Computed values

| compound | space group | system | functional | remark | result | measured |
|---|---|---|---|---|---|---|
| BaSiH2 | Pnma | - | r2SCAN | - | E_form -0.45 eV per atom | - |
| Tl₃ThF₇ | Cmcm | - | r²SCAN+rVV10 | - | cell volume per atom 17.4 Å^3/atom | Tl3ThF7 (P21/m): volume = 17.95 Å³/atom (293 K, diffraction) |
| MoGaB | Cmmm | - | r2SCAN | - | net magnetization 0.00 Bohr magnetons per atom | - |
| ReI₂Cl₂ | Fdd2 | - | r²SCAN+rVV10 | - | E_form -0.41 eV per atom | - |
| Cs3La2Cl9 | P-3m1 | - | r²SCAN+rVV10 | - | net magnetization 0.00 Bohr magnetons per atom | - |
| RbSbAsF₇ | P2₁ | - | r²SCAN+D3 | - | E_form -2.54 eV per atom | - |
| LiMgAlH6 | P-421m | - | r2SCAN | - | cell volume per atom 9.0 Å^3/atom | - |
| CsNa₄Au | I4/mcm | - | r2SCAN | - | mass density 2.69 g/cm^3; signed distance to the hull of all other phases (positive above) 20 meV atom⁻¹; cohesion energy 1.52 eV per atom; total density of states (TDOS) at EF 0.39 per eV per atom | - |
| AuTaS₂ | P6₃/mmc | - | r2SCAN | - | E_form -0.90 eV per atom | - |
| ScCr₄Fe₈ | I4/mmm | - | PBEsol | - | E_form -0.03 eV per atom | - |
| CoIr₂Pd₂ | P-3m1 | - | r2SCAN | - | maximum local moment m_max 2.22 Bohr magnetons; magnetization 0.00 T; magnitude of the spin polarization at the Fermi level 0.0 %; energy by which FM order is favored over the best competing order -37 meV per magnetic atom | - |
| SrOs3Ir3As4 | P-6m2 | - | PBE | - | shear modulus 71 GPa; Young's modulus (Y) 190 GPa | - |
| VF3 | Imma | - | r2SCAN | - | cell volume per atom 14.4 Å^3/atom | VF3 (R-3c): volume = 12.95 Å³/atom (diffraction) |
| Sc₂Al₄O₉ | P-3c1 | - | r2SCAN | - | theoretical electronic band gap 5.22 eV | - |
| SrBe₂F₆ | I4/mcm | - | PBE | - | mass density 3.17 g/cm^3; signed distance to the hull of all other phases (positive above) 56 meV atom⁻¹; cohesion energy 5.22 eV per atom | - |
| BaB2O3F2 | P31m | - | PBE | - | E_form -2.93 eV per atom | - |
| K₃Au₃SbAs | R3m | - | r²SCAN+rVV10 | - | net magnetization 0.00 Bohr magnetons per atom | - |
| L12 ZrIr₃ | - | (111)-oriented surface | r2SCAN | - | γ_surf 2.59 J m-2 | - |
| Zn(OH)₂ | Aea2 | - | r²SCAN+rVV10 | - | theoretical Eg (direct) 3.06 eV | - |
| AgIn₅Te₈ | P-42m | - | r²SCAN with spin-orbit coupling | - | bandgap computed using r2SCAN with SOC 0.58 eV | band gap = 1.11 eV (optical) |
| Na2NiSn2O6 | C2/m | - | r²SCAN+U | the magnetic order is undecided | net magnetization 0.18 Bohr magnetons per atom | - |
| AgTcCl₆ | Pc | - | r²SCAN+rVV10 | - | mass density 3.78 g/cm^3; cohesion energy 3.07 eV per atom; total density of states (TDOS) at EF 0.277 per eV per atom | - |
| PdTeS | Pc | - | r²SCAN+rVV10 | - | theoretical electronic band gap 0.41 eV | - |
| Ba6Ni5O16 | Cm | - | r²SCAN+U | - | theoretical Eg (direct) 0.54 eV | - |
| P4Se2S2 | Cmc21 | - | r²SCAN+rVV10 | - | E_form -0.07 eV per atom | - |
| MgIrB | P6₂22 | - | PBEsol | - | net magnetization 0.00 Bohr magnetons per atom | - |
| MgW3H2 | C2/m | - | r2SCAN | - | mass density 13.61 g/cm^3; cohesion energy 4.95 eV per atom; total density of states (TDOS) at EF 0.202 per eV per atom | - |
| LaIr₃Ge₂ | P6/mmm | - | r2SCAN | - | net magnetization 0.00 Bohr magnetons per atom | - |
| NiBeB | Cmcm | - | r2SCAN | - | E_form -0.17 eV per atom | - |
| ZrS3 | P21/m | gap: own, wavelength: 589, thickness: 500 | r²SCAN with independent particles and r²SCAN's gap, at long wavelengths | - | independent-particle refractive index in the long-wavelength limit 2.77; Δn(ω→0) in the IPA 0.263 | - |
| K₃V(O₂)₄ | I-42m | - | r2SCAN | the crystal is unstable | O₂ release energy -1.35 eV per molecule | - |
| YB₃C | Cmmm | - | r2SCAN | - | mass density 3.91 g/cm^3; signed distance to the hull of all other phases (positive above) 225 meV atom⁻¹; cohesion energy 6.43 eV per atom; total density of states (TDOS) at EF 0.19 per eV per atom | - |